tetragonal NbTiC2 in P4/mmm, tetragonal; DFT-PBE; formation energy: -0.79 eV per atom
monoclinic CrPd3Co2O6 in C2/m, monoclinic, +0.75% equibiaxial strain in (001); DFT-PBEsol; lattice constant a: 4.947 Å; lattice constant b: 8.570 Å; lattice constant c: 6.139 Å; density: 7.752 g/cm³; mean distance to the nearest neighbour: 1.925 Å; shortest distance from Cr to its first shell of neighbours: 1.941 Å
rhombohedral Ru2Co2PdSi10 in R3m, rhombohedral; MACE-MPA-0 (machine-learned potential); volume: 14.5 Å³ per atom
H2SeO4 in P212121, -0.5% uniaxial strain along [010]; r2SCAN+rVV10 (remark: doubtful); hole mass (harmonic mean over directions): 4.468 m_e
alpha-anhydrous cadmium sulfate, -1.5% equibiaxial strain in (001); PET-OMAD-S (machine-learned potential) (remark: without LO-TO splitting); highest zone-center phonon frequency: 1117 cm⁻¹
hexagonal Zr4ZnGeC2 in P-6m2, hexagonal; r2SCAN+rVV10; density of states within about 0.2 eV of the Fermi level: 0.493 states/eV per atom
tetragonal Mg2CdZnS4 in I-42m, tetragonal, +2.4% equibiaxial strain in (001); PET-MAD-S 1.6 (machine-learned potential); energy relative to the unstrained cell: 4.426 meV/atom; mean in-plane stress, positive in tension: 1.287 GPa
MnRhSb6 in C2/m; PET-OMat-S (machine-learned potential); shear modulus (Hill average): 41.75 GPa; Young's modulus (Hill average): 101.8 GPa; Poisson's ratio (Hill average): 0.219; longitudinal speed of sound in a polycrystal: 4.030 km/s; transverse speed of sound in a polycrystal: 2.416 km/s; elastic Debye temperature: 269.4 K
rhombohedral PbSiCSn in R3m, rhombohedral; r2SCAN+rVV10; lattice constant a: 3.176 Å; lattice constant c: 27.32 Å; density: 7.639 g/cm³; mean distance to the nearest neighbour: 2.229 Å; shortest distance from C to its first shell of neighbours: 1.904 Å; longest distance from C to its first shell of neighbours: 1.904 Å
Pb2CaMoO6 in Fm-3m; DFT-PBEsol (remark: doubtful); hole mass (harmonic mean over directions): 1.890 m_e
L12 Cu3Ag in Pm-3m, cubic; EAM (force field) (remark: without LO-TO splitting); highest zone-center phonon frequency: 233 cm⁻¹
B2 rhodium aluminide in Pm-3m, cubic, at 2.5 gigapascals; DFT-PBEsol; lattice constant a: 2.961 Å; density: 8.307 g/cm³; mean distance to the nearest neighbour: 2.564 Å; shortest distance from Rh to its first shell of neighbours: 2.564 Å; longest distance from Rh to its first shell of neighbours: 2.564 Å; change in volume: -1.130 % [observed: RhAl (B2, Pm-3m) at ambient pressure: a = 2.981 Å; RhAl (Pm-3m) at ambient pressure: density = 8.1 g/cm³ (X-ray)]
Mn2SeTe, 2D slab; DFT-PBE; density of states within about 0.2 eV of the Fermi level: 0.553 states/eV per atom; spin polarisation near the Fermi level: 43.24 %; largest spin moment on one atom: 1.510 μB
TiHfCN in P4/mmm, -0.8% biaxial strain in the (100) plane; DFT-PBEsol; density of states within about 0.2 eV of the Fermi level: 0.296 states/eV per atom; mean Fermi velocity: 6.662 10⁵ m/s; energy relative to the unstrained cell: 2.757 meV/atom; mean in-plane stress, positive in tension: -5.046 GPa
AlN in F-43m; PET-OMAD-S (machine-learned potential); volume: 10.5 Å³ per atom [observed: AlN (P63mc): volume = 10.43 Å³/atom (diffraction)]
corundum-type Mg4Ta2O9 in P-3c1, trigonal, +2.4% equibiaxial strain in (11-20); MACE-MPA-0 (machine-learned potential); energy relative to the unstrained cell: 10.95 meV/atom; mean in-plane stress, positive in tension: 6.315 GPa
SnS2 in I-42d; DFT-HSE06; calculated band gap: 2.90 eV [observed: SnS2 (P-3m1): band gap = 2.2 eV (n-type)]
monoclinic Na2ZnTe2 in P21/c, monoclinic; DFT (LDA); mean electron effective mass: 0.16 electron masses
Li2TaNbO6 in R3, at 5 GPa; DFT-PBE; volume: 10.9 Å³ per atom
platinum; DFT-PBE; elastic constant C44: 63.62 GPa [observed: C44 = 76.5 GPa (fcc)]
indium trichloride, 2D slab; DFT-HSE06; ionization potential: 9.13 eV
monoclinic elemental sulfur in C2/m, monoclinic; DFT-PBE (remark: doubtful: it includes the strain energy of another functional's geometry); energy relative to the P3221 structure: 459.0 meV/atom
Zn2PCl, 2D slab, at the lattice parameters of Zn2PBr; DFT-PBE (remark: doubtful); ionization potential: 4.21 eV
trigonal CaGaGeH in P3m1, trigonal; PET-OMAD-S (machine-learned potential) (remark: without LO-TO splitting); highest zone-center phonon frequency: 1177 cm⁻¹
Rb2PbCdCl6 in P4/mmm, at 3 GPa; DFT-PBEsol; change in volume: -8.357 %
hexagonal AlMoCo6 in P-6m2, hexagonal, +1.6% equibiaxial strain in (11-20); DFT-PBE; lattice constant a: 5.125 Å; lattice constant c: 4.165 Å; density: 8.478 g/cm³; mean distance to the nearest neighbour: 2.486 Å; shortest distance from Mo to its first shell of neighbours: 2.507 Å; longest distance from Mo to its first shell of neighbours: 2.578 Å
trigonal NbW3TiN5 in P3m1, trigonal; PW91; volume: 10.4 Å³ per atom
rhombohedral AsSbSTe2 in R3m, rhombohedral; PBE+D3(BJ); formation energy: -0.15 eV per atom
Mo4FeCoB4 in P4/m, +2% biaxial strain in the (110) plane; PW91; net magnetic moment: 0.20 μB per atom
hexagonal MoTaS4 in P-6m2, hexagonal, at the lattice parameters of MoReS4; DFT (LDA); calculated band gap: 0.00 eV
CuFeC2O6 in R-3; MACE-MPA-0 (machine-learned potential); volume: 10.0 Å³ per atom
orthorhombic AlB5N3P3 in Amm2, orthorhombic; DFT (LDA); hole mass (harmonic mean over directions): 0.153 m_e